Experimentally, unstrained LaS (Fm-3m) has a volume of 24.24 Å³/atom (diffraction). At the PET-OMat-S (machine-learned potential) level, rock-salt LaS [Fm-3m] (-1.6% biaxial strain in the (001) plane) shows an atomic volume of 24.7 Å^3/atom.

As measured, TlSbTe2 (R-3m) has a volume of 32.93 Å³/atom (diffraction). According to DFT-PBEsol, TlSbTe2 [R-3m, rhombohedral] has an atomic volume of 32.4 Å^3/atom.

Experiment gives SrO (Fm-3m) at ambient pressure a volume of 17.18 Å³/atom (diffraction). At the rigid-ion Morse (force field) level, rock-salt SrO [Fm-3m] (at 9 GPa) shows an atomic volume of 15.5 Å^3/atom.

According to PET-MAD-S 1.6 (machine-learned potential), ordered Ga0.5Al0.5N [R3m, rhombohedral] has an atomic volume of 10.9 Å^3/atom.